Within r2SCAN, α-germanium monotelluride (R3m, rhombohedral) (ε_biax = +1% in the (0001) plane) is found to have an electron effective mass of 0.21 electron masses.
GaAl2P2As (I-4m2, tetragonal) was studied in PBEsol (remark: doubtful), where its electron effective mass equals 0.33 electron masses.
Within PBE, Ga2YN3 (P3m1, trigonal) is found to have an electron effective mass of 0.16 electron masses.
Within PBEsol, antifluorite lithium telluride is found to have an electron effective mass of 0.35 electron masses.
wurtzite cadmium telluride was studied in r²SCAN+D3(BJ), where its electron effective mass equals 0.10 electron masses. Measurements on CdTe (F-43m) find an electron mass of 0.11 m_e (298 K).
Mg2ZnO3 (I4/mmm, tetragonal) (ε_biax = +1.5% in the (001) plane) was studied in PBE+D3(BJ), where its electron effective mass equals 0.29 electron masses.
beta-strontium cyanamide (ε_biax = +1.6% in the (0001) plane) was studied in PBEsol, where its electron effective mass equals 0.59 electron masses.
cubic boron arsenide (2.5 GPa) was studied in PBE, where its electron effective mass equals 0.30 electron masses.
BN (F-43m) (+0.5% biaxial strain in the (111) plane) was studied in WC, where its electron effective mass equals 0.38 electron masses.
Within PBE, InAlO3 (R3m) (+2.4% biaxial strain in the (0001) plane) is found to have an electron effective mass of 0.24 electron masses.
wurtzite ZnS (P63mc) was studied in PBEsol, where its electron effective mass equals 0.17 electron masses. As measured, it has an electron mass of 0.28 m_e (experimental value quoted from Madelung's 1992 compilation).
rutile SnO2 (P42/mnm) was studied in optB86b-vdW, where its electron effective mass equals 0.17 electron masses. In experiments on it, the electron mass is 0.3 m_e (density-of-states).